Computed values

Task: estimate the HSE06 result for Rb3La2NpTe6 (C2/m).
Answer: computed bandgap energy 1.82 eV

Task: estimate the HSE06 result for Cm(BF4)3 (P6_3/m).
Answer: computed bandgap energy 7.97 eV

Task: estimate the r²SCAN result for Fe2Bi3 (R-3c).
Answer: computed bandgap energy 0.00 eV

Task: estimate the r²SCAN+rVV10 result for Ag2InGaSe4 (I-4).
Answer: computed bandgap energy 0.61 eV
As measured, AgGa0.5In0.5Se2 (alloy, I-42d) has a band gap of 1.4 eV (optical transmission edge).

Q: What does r²SCAN give for Hf3Co2RhGa3 (P-62m)?
A: The computed bandgap energy is 0.00 eV.

Q: What does r²SCAN+rVV10 give for AuNpCl6 (P-1)?
A: The computed bandgap energy is 0.99 eV.

Q: What does r²SCAN give for Ca2Ni3AuGe4 (P-4m2)?
A: The computed bandgap energy is 0.00 eV.

Task: estimate the GW (G0W0@r²SCAN) result for GeAs4S8 (F-43m).
Answer: computed bandgap energy 1.49 eV

Task: estimate the HSE06 result for C16H14Br2S2 (P1).
Answer: computed bandgap energy 4.01 eV

Q: What does HSE06 give for Li3AlGeO5 (Pna2_1)?
A: The computed bandgap energy is 6.05 eV.

Q: What does HSE06 give for NaMnTeO6 (P-31c)?
A: The computed bandgap energy is 0.96 eV.

Task: estimate the HSE06 result for Sn2Se2S (Cmc2_1).
Answer: computed bandgap energy 0.00 eV

Task: estimate the HSE06 result for Pd8P2S (C2/m).
Answer: computed bandgap energy 0.00 eV

Task: estimate the HSE06 result for RbSbSe2 (P-1).
Answer: computed bandgap energy 2.19 eV

Q: What does HSE06 give for C16H15N5O (P-1)?
A: The computed bandgap energy is 3.62 eV.

Task: estimate the HSE06 result for YbPtGe (Pnma).
Answer: computed bandgap energy 0.00 eV
As measured, YbPtGe (Pnma) has a band gap of 0 eV (a metal, no gap).

Task: estimate the HSE06 result for Tm2MgGe2 (P4/mbm) (remark: 4f levels left out).
Answer: computed bandgap energy 0.00 eV

Q: What does HSE06 give for RbBaTaS4 (Pnma)?
A: The computed bandgap energy is 3.37 eV.

Q: What does r²SCAN give for Ir5In2Sn5 (I4mm)?
A: The computed bandgap energy is 0.00 eV.

Task: estimate the HSE06 result for Hg3S2F2 (I2_13).
Answer: computed bandgap energy 3.26 eV

Task: estimate the HSE06 result for Ag5BiTe4 (Pmmn).
Answer: computed bandgap energy 0.40 eV

Q: What does HSE06 give for RbPrS2 (R-3m) (remark: 4f levels left out)?
A: The computed bandgap energy is 3.12 eV.

Task: estimate the HSE06 result for Co8MnS8 (Fm-3m).
Answer: computed bandgap energy 0.45 eV

Task: estimate the r²SCAN+rVV10 result for CsMgAsCl6 (P312).
Answer: computed bandgap energy 3.87 eV